Simulation summary

[PBE0] Magnéli phase W10O29: mean atomic volume = 13.7 Å^3/atom [observed: volume 13.67 Å³/atom (diffraction)]
[vdW-DF2] Cr2GeC MAX phase (P63/mmc): compression modulus = 139 GPa [observed: bulk modulus 182 GPa (MAX phase)]
[CAM-B3LYP] InSmBa2Se5 (Cmc21), geometry: r2SCAN-rVV10 (remark: 4f levels left out): calculated smallest direct band-gap energy Eg,dir = 4.48 eV
[revPBE] c-zirconium(IV) nitride: a = 6.819 Å [observed: a = 6.74 Å (cubic (c-Zr3N4))]
[revPBE] beta-silver telluride: ΔHf = -0.07 eV per atom [observed: formation enthalpy -36 kJ/mol, or -0.124 eV/atom (298.15 K)]
[r²SCAN+D4] ErVO4 (I41/amd): C33 = 340 GPa, C44 = 51.8 GPa, C66 = 20.6 GPa [observed: C33 313 GPa (Brillouin scattering), C44 50.1 GPa (Brillouin scattering), C66 17.7 GPa (Brillouin scattering)]
[DFT (PBE)] stibnite (antimony trisulfide): longitudinal acoustic velocity (vL) = 2.52 km/s, transverse sound velocity = 1.40 km/s, characteristic Debye temperature Θ = 132 K [observed: Debye temperature 310 K (orthorhombic)]
[vdW-DF2] cerussite (lead carbonate) (Pnma): mean atomic volume = 14.6 Å^3/atom [observed: volume 13.54 Å³/atom (diffraction)]
[r²SCAN+D3] Ru3Ba4O10 (Cmce): m_spin(Ru) = 1.07 μB [observed: ordered moment 1 μB (for Ru, neutron powder diffraction)]
[B3LYP] Lu7CsS11 (Cmce): calculated VBM–CBM gap = 3.46 eV
[DFT (PBEsol)] neodymium hexaboride (Pm-3m): mean atomic volume = 9.9 Å^3/atom [observed: volume 10.05 Å³/atom (diffraction)]
[r²SCAN+rVV10] cubic strontium fluoride (Fm-3m): a = 5.765 Å [observed: a = 5.8 Å]
[PET-OMATPES (a learned potential that was trained on r²SCAN), at its own relaxed structure and not DFT's] rock-salt thorium mononitride: mean atomic volume = 17.3 Å^3/atom [observed: volume 17.01 Å³/atom (diffraction)]
[DFT (PBE)] BaTm2ZnO5 (Pnma) (remark: 4f levels left out): calculated VBM–CBM gap = 3.10 eV
[r²SCAN0] CdCl2-type NiCl2 (R-3m): calculated smallest direct band-gap energy Eg,dir = 6.04 eV [observed: band gap 4.7 eV (single crystal, 100 K, photoconductivity)]
[DFT (PBEsol)] α-strontium metatantalate: a = 11.035 Å, lattice parameter b = 7.620 Å, cell length c = 5.586 Å [observed: a = 11.013, b = 7.632, c = 5.621 Å (diffraction, on the paper's own axes)]
[r²SCAN0] jalpaite (CuAg3S2): mean atomic volume = 18.7 Å^3/atom [observed: volume 18.41 Å³/atom (diffraction)]
[PBE+U] inverse spinel nickel ferrite (Imma) (remark: the highest of several in any direction): long-wavelength LO phonon frequency ωLO = 652 cm^-1
[hybrid DFT (HSE06)] rock-salt barium oxide: calculated smallest direct band-gap energy Eg,dir = 3.30 eV [observed: smallest direct gap 3.98 eV (NaCl type, single crystal, 2 K, direct gap at X point)]
[vdW-DF3-opt2] orthorhombic perovskite barium zirconium sulfide: mean atomic volume = 24.6 Å^3/atom
[BLYP] B2 CoTi (Pm-3m): mean atomic volume = 13.7 Å^3/atom
[hybrid DFT (HSE06)] RuO2 (P42/mnm): a = 4.499 Å, cell length c = 3.095 Å [observed: a = 4.49, c = 3.106 Å]
[DFT-LDA] strontium hexaboride (Pm-3m): a = 4.135 Å [observed: a = 4.198 Å (CaB6 type, 300 K, X-ray diffraction)]
[HSE06+D3] schafarzikite (FeSb2O4) (remark: D3 may have made this false; in its own antiferromagnetic order): magnetization M = 0.00 μ_B/atom